| crystal | symmetry | method | V/N [Å³/atom] | observed |
|---|---|---|---|---|
| monoclinic ordered Sn₀.₃₇₅Si₀.₅Ge₀.₁₂₅ | Cm | SCAN | 25.5 | - |
| tetragonal ordered NaZnAs₀.₅Sb₀.₅ | P4mm | SevenNet-l3i5 (machine-learned potential) | 23.0 | - |
| trigonal ordered Mg₀.₅Zn₀.₅S₀.₅Se₀.₅ | P3m1 | PBEsol | 22.5 | - |
| triclinic ordered MgSn₀.₅Si₀.₂₅Ge₀.₂₅N₂ | P1 | PET-OMat-S+D3(BJ) (machine-learned potential) | 12.6 | - |
| NbSb2 | C2/m | PET-OMAD-S (machine-learned potential) | 22.2 | volume = 22.35 Å³/atom (diffraction) |
| orthorhombic SnSi₂ | Imm2 | PET-MAD-S 1.6 (machine-learned potential) | 24.7 | - |
| cubic Nb₃V | Fm3̄m | PET-OMAD-S (machine-learned potential) | 16.4 | - |
| tetragonal LaCu₂Ge₂ | I4/mmm | PBE | 18.4 | - |
| TiPtSi2 | Pmn21 | PET-OMAD-S (machine-learned potential) | 14.1 | - |
| SnGe3S5Se3 | Cm | SevenNet-l3i5 (machine-learned potential) | 22.8 | - |
| Mg2ZnCd2O5 | Cm | LDA | 13.1 | - |
| cubic CaSn₃Se₄ | Pm3̄m | PBE | 27.5 | - |
| orthorhombic InBAsP | I2₁2₁2₁ | PBE | 19.4 | - |
| monoclinic Li₂Nb₂N₃F₃ | C2 | PBE | 12.2 | - |
| monoclinic BiSbSTe₂ | C2/m | PBE | 33.7 | - |
| trigonal Ge₂SbAuTe₅ | P3m1 | PBEsol | 26.4 | - |
| triclinic ordered Ta₀.₅Nb₀.₅Br₂.₅Cl₁.₅ | P1 | PET-OMat-S+D3(BJ) (machine-learned potential) | 27.6 | - |
| B20 CoGe | P213 | r2SCAN | 12.0 | - |
| rhombohedral ordered Hf₀.₂₅Zr₀.₂₅Ti₀.₅N | R3̄m | PBE | 10.8 | - |
| ZrOS | P3m1 | rev-vdW-DF2 | 17.1 | ZrOS (P213): volume = 15.40 Å³/atom (diffraction) |
| monoclinic YScAl₄N₆ | Cm | r2SCAN | 12.0 | - |
| Ti2InC | P63/mmc | PET-OMAD-S (machine-learned potential) | 14.7 | - |
| A-type scandium sesquioxide | - | rigid-ion Morse (force field) | 11.7 | Sc2O3 (Ia-3): volume = 11.89 Å³/atom (296 K, diffraction) |
| TaNbO5 | C2/m | r2SCAN | 13.8 | - |